* Hg4ZnSeTe4 (space group R3m): DFT (PBEsol) (remark: without LO-TO splitting) highest zone-center phonon frequency 178 cm-1
* PdCu4Sb (space group F-43m): DFT (PBEsol) (remark: without LO-TO splitting) highest zone-center phonon frequency 335 cm-1
* Nb10CrRe (space group I4/mmm): DFT (PBEsol) (remark: without LO-TO splitting) highest zone-center phonon frequency 250 cm-1
* Ga3AlPAs3 (space group Amm2): DFT (r2SCAN) (remark: without LO-TO splitting) highest zone-center phonon frequency 381 cm-1
* Ni2CuIn (space group I4/mmm): SevenNet-0 (machine-learned potential) (remark: without LO-TO splitting) highest zone-center phonon frequency 231 cm-1
* PtTe (space group R3m): DFT (r2SCAN) (remark: without LO-TO splitting) highest zone-center phonon frequency 193 cm-1; vs experiment: PtTe (R-3m): highest zone-centre phonon 185.1 cm⁻¹ (film, Raman)
* scheelite-type YVO4 (space group I41/a): SevenNet-0 (machine-learned potential) (remark: without LO-TO splitting) highest zone-center phonon frequency 788 cm-1; vs experiment: highest zone-centre phonon 829 cm⁻¹ (Raman)
* Fe3Ge (space group Fm-3m), -2.4% uniaxial strain along [111]: MACE-MPA-0 (machine-learned potential) (remark: without LO-TO splitting) highest zone-center phonon frequency 269 cm-1